According to revPBE, yttrium orthoniobate (010) in P2/c (thickness t = 10.8 Å) has an IP of 6.88 eV.

At the r²SCAN level, BeGeAs2 (11-20) in R3m (thickness t = 7.6 Å) shows an IP of 5.19 eV.

According to GGA-PBEsol, Ag3SnP7 (010) in P21/m (thickness t = 11.0 Å) has an IP of 5.08 eV.

At the optB88-vdW level, a freestanding sheet of WMo2S6 in Cm (3-layer-thick film) (remark: doubtful) shows an IP of 5.37 eV.

According to GGA-PBE, alpha-NaFeO2-type potassium bismuth disulfide (11-20) (thickness t = 4.2 Å) has an IP of 4.55 eV.

At the HSE level, a freestanding sheet of InGaSeTe in P3m1 (3-layer-thick film) (remark: doubtful) shows an IP of 5.38 eV.

According to HSE06@PBE, zinc germanium dinitride (010) in P21/c (thickness t = 15.9 Å) has an IP of 6.84 eV.

At the PBE0@PBE level, a sheet of In4Te3S (remark: doubtful) shows an IP of 6.23 eV.

According to GGA-PBE, Ga3Al2AsSb4 (100) in Imm2 (thickness t = 8.6 Å) has an IP of 4.68 eV.

Experimentally, MoTe2 (P63/mmc) has an ionisation energy of 4.9 eV ((0001) face, photoemission). At the LDA level, a freestanding sheet of 2H-molybdenum(IV) telluride in P63/mmc (3-layer-thick film) shows an IP of 4.91 eV.

At the r²SCAN level, SnSiO4 (100) in I-4 (thickness t = 10.5 Å) shows an IP of 8.05 eV.

At the GGA-PBEsol level, InAl2P2As (100) in Imm2 (thickness t = 6.0 Å) shows an IP of 5.41 eV.

At the GGA-PBEsol level, SiSn (10-11) in R-3m (d_slab = 7.1 Å, hydrogen termination) shows an IP of 4.26 eV.

According to r²SCAN, B3N2P (11-20) in P3m1 (thickness t = 5.5 Å) has an IP of 5.39 eV.

At the PBE+D4 level, a (010) film of CdAs (about 8 Å thick, with Bi for the outermost As) shows an IP of 4.02 eV.

At the GGA-PBE level, NaNdS2 (11-20) in R-3m (thickness t = 4.1 Å) shows an IP of 4.46 eV.

When GeSe (orthorhombic (GeS-type, Pnma)) is measured, the ionisation energy is 5.47 eV (photoemission). According to HSE06@PBE, a freestanding sheet of orthorhombic germanium(II) selenide (3-layer-thick film) has an IP of 4.80 eV.

According to HSE06@PBE, Cd3SeS2 (110) in Cmc21 (thickness t = 6.3 Å) has an IP of 6.64 eV.

At the WC level, zincblende boron monophosphide (110) in F-43m (thickness t = 11.2 Å) shows an IP of 5.38 eV.

At the GGA-PBE level, Al5PAs3Sb (11-20) in R3m (thickness t = 8.1 Å) shows an IP of 5.23 eV.

At the GGA-PBE level, the (11-20) surface of InGaPSb in R3m (4.3 Å film) shows an IP of 5.20 eV.

At the BLYP level, CuPt-ordered GaAlAs2 (11-20) (thickness t = 8.0 Å) shows an IP of 4.87 eV.

At the LDA level, a freestanding sheet of alpha-platinic oxide in P-3m1 (1 ML) shows an IP of 7.10 eV.

Experimentally, GaSe (P-6m2) has an ionisation energy of 5.4 eV (ultraviolet photoemission in ultrahigh vacuum). According to r²SCAN, a freestanding sheet of 3R-gallium monoselenide (3-layer-thick film) (remark: doubtful) has an IP of 5.55 eV.

At the r2SCAN+D3(BJ) level, Sc4AlGaN6 (010) in C2/m (thickness t = 9.2 Å) shows an IP of 3.51 eV.

According to GGA-PBE, matlockite-type barium hydride chloride (100) (thickness t = 8.7 Å) has an IP of 4.81 eV.

At the GGA-PBE level, BaSiN2 (001) in Cmce (thickness t = 11.3 Å) shows an IP of 3.02 eV.

According to HSE, the (11-20) surface of SnSi3 in P3m1 (4.1 Å film, hydrogen-capped) has an IP of 5.95 eV.

At the HSE level, a sheet of WSeTe in P63mc (2 layers) (remark: doubtful) shows an IP of 4.31 eV.

At the HSE06@PBE level, Li4PH (001) in I41/a (thickness t = 9.0 Å) shows an IP of 3.85 eV.

At the RPBE level, a thin film exposing the (110) face of magnesium monoxide (roughly 7 Å in thickness, outermost Mg sites occupied by Zn) shows an IP of 5.33 eV.

At the PBE0@PBE level, beta-trisilicon tetranitride (0001) (thickness t = 4.4 Å) shows an IP of 7.14 eV.